First-principles data

cubic AgCCo3 (Pm-3m) | r2SCAN+SOC | DOS within ~0.2 eV of EF: 0.389 states/eV per atom | max. atomic spin moment ms: 1.601 μ_B | magnitude of the largest atomic orbital magnetic moment: 0.089 μ_B
tetragonal As2BiCsZn4 (P4/mmm), +2% uniaxial strain parallel to [001] | DFT-LDA | DOS within ~0.2 eV of EF: 0.199 states/eV per atom | E_strained − E_unstrained: 1.532 meV/atom | uniaxial stress σ (positive in tension): 0.681 GPa
V10InGa (C2/m), +1% biaxial strain in the (100) plane | DFT (PBEsol) | volume per atom: 14 Å3/atom
tetragonal AlInLi2Se4 (I-4) | DFT (PBEsol) | volume per atom: 24 Å3/atom
Ni6GaAs (P4/mmm) | PET-OMat-S (machine-learned potential) | Hill shear modulus: 80.60 GPa | Hill Young's modulus EH: 210.6 GPa | single-crystal elastic constant C11: 261.4 GPa | single-crystal elastic constant C12: 143.3 GPa | single-crystal elastic constant C13: 140.0 GPa | single-crystal elastic constant C33: 261.2 GPa
cubic rubidium auride (Fm-3m) | DFT-LDA | volume per atom: 37 Å3/atom [lab value: RbAu (Pm-3m): volume 34.41 Å³/atom (293 K, diffraction)]
tetragonal GeScY (P4/nmm) | HSE06 hybrid DFT | theoretical bandgap energy: 0.0 eV
orthorhombic Hf3SSe (Cmcm) | r2SCAN+rVV10 | volume per atom: 20 Å3/atom
orthorhombic InO4W (Cmmm), +2% (001) biaxial strain | DFT (PBEsol) | DOS within ~0.2 eV of EF: 0.218 states/eV per atom | E_strained − E_unstrained: 8.931 meV/atom | mean in-plane stress σ∥ (positive = tensile): 5.887 GPa
monoclinic CN2TiV2 (Cm) | DFT (PBEsol) | lowest optical-branch frequency at the BZ center (negative for an imaginary mode): 242.5 cm-1 | electron-phonon coupling parameter: 0.608 | electron mean free path λ (300 K): 2.269 nm
orthorhombic titanium monosulfide (Cmcm) | MACE-MPA-0 (machine-learned potential) | largest normal-mode wavenumber at the simulation cell's Brillouin-zone center: 354.0 cm-1
trigonal Ag2InO4Sc (P-3m1) | PET-OMAD-S+D3(BJ) (machine-learned potential) | Hill shear modulus: 25.38 GPa | Hill Young's modulus EH: 71.61 GPa | single-crystal elastic constant C11: 190.9 GPa | single-crystal elastic constant C12: 76.21 GPa | single-crystal elastic constant C13: 93.49 GPa | single-crystal elastic constant C33: 349.0 GPa
triclinic HfInNb3Pd (P1) | HSE12s | volume per atom: 18 Å3/atom
orthorhombic GaInO3 (Cmc21), +1.5% uniaxial strain parallel to [100] | r2SCAN+D4 | theoretical direct gap Eg,dir: 2.239 eV [lab value: unstrained GaInO3 (β-Ga2O3 type, C2/m): band gap 3.3 eV (approximate)]
orthorhombic Au2S3Si (Cmc21) | r2SCAN+D3(BJ)-ATM (remark: without LO-TO splitting) | highest-frequency Γ mode without LO–TO splitting: 544 cm-1
MgCN2 (R-3m), +1% biaxial strain in the (11-20) plane | DFT (PBEsol) | E_strained − E_unstrained: 1.737 meV/atom | mean in-plane stress σ∥ (positive = tensile): 2.789 GPa